First-principles data

When PdAl2 (#225) (biaxially strained by -1% in the (110) plane) is calculated with DFT (r2SCAN), the volume is 17 Å³ per atom.
We ran DFT (PBEsol) on Y3Ge7 (#65) and found that its volume is 20 Å³ per atom.
We ran rev-vdW-DF2 on orthorhombic SiS2 (Ibam) (-1.5% biaxial strain in the (010) plane) and found that its volume is 24 Å³ per atom. When unstrained SiS2 (Ibam) is measured, the volume is 24.96 Å³/atom (diffraction).
When ordered TaW4.5Mo0.5 (#164) is calculated with PET-OMAD-S (machine-learned potential), the volume is 16 Å³ per atom.